Calculated properties

Task: estimate the r2SCAN+rVV10 result for a Ca-on-Sr substitution (Ca_Sr) in Al6Au3Sr2 (No. 157) (substituted fraction x = 1/6).
Answer: D(E) averaged from about 0.4 eV below to about 0.4 eV above E_F 0.382 states/eV per atom

Task: estimate the DFT-PBEsol result for Ag3Au (No. 12).
Answer: D(E) averaged from about 0.4 eV below to about 0.4 eV above E_F 0.262 states/eV per atom

Task: estimate the DFT-r2SCAN result for As substituting for Ge (site 2 of 2) in Si2CGe (Cmm2) (12.5% As).
Answer: D(E) averaged from about 0.4 eV below to about 0.4 eV above E_F 0.083 states/eV per atom

Task: estimate the DFT-r2SCAN result for MnLaGe (No. 129).
Answer: D(E) averaged from about 0.4 eV below to about 0.4 eV above E_F 0.592 states/eV per atom, spin polarization around the Fermi energy -45.96 % and largest single-site spin moment (m_max) 4.042 Bohr magnetons
When MnLaGe (P4/nmm) is measured, the ordered moment is 3.58 μB (for Mn, 2 K, neutron powder diffraction).

Task: estimate the r2SCAN+D3(BJ)-ATM result for CuGe3As4 (Pmn21).
Answer: D(E) averaged from about 0.4 eV below to about 0.4 eV above E_F 0.227 states/eV per atom

Task: estimate the r2SCAN+SOC result for Al3Cu2Ir2Ru3 (No. 2).
Answer: D(E) averaged from about 0.4 eV below to about 0.4 eV above E_F 0.842 states/eV per atom

Task: estimate the AM05 result for a neutral Pt vacancy in Ir3Pt (P4/mmm) (48-atom cell).
Answer: D(E) averaged from about 0.4 eV below to about 0.4 eV above E_F 1.078 states/eV per atom

Task: estimate the TM result for a neutral In monovacancy (V_In) (11-fold site) in In5CoYb (No. 123) (supercell of 28 atoms) (remark: doubtful).
Answer: D(E) averaged from about 0.4 eV below to about 0.4 eV above E_F 0.539 states/eV per atom

Task: estimate the HISS result for Al5Cu2Ag3 (No. 8).
Answer: D(E) averaged from about 0.4 eV below to about 0.4 eV above E_F 0.199 states/eV per atom

Task: estimate the DFT-r2SCAN result for Nb4Ta2CN5 (No. 25).
Answer: D(E) averaged from about 0.4 eV below to about 0.4 eV above E_F 0.295 states/eV per atom

Task: estimate the DFT-HSE06 result for a neutral Ru monovacancy (V_Ru) in Ru3Ge7 (No. 229) (supercell of 40 atoms).
Answer: D(E) averaged from about 0.4 eV below to about 0.4 eV above E_F 0.247 states/eV per atom

Task: estimate the DFT-r2SCAN result for Ti4ZrN2 (No. 166).
Answer: D(E) averaged from about 0.4 eV below to about 0.4 eV above E_F 0.873 states/eV per atom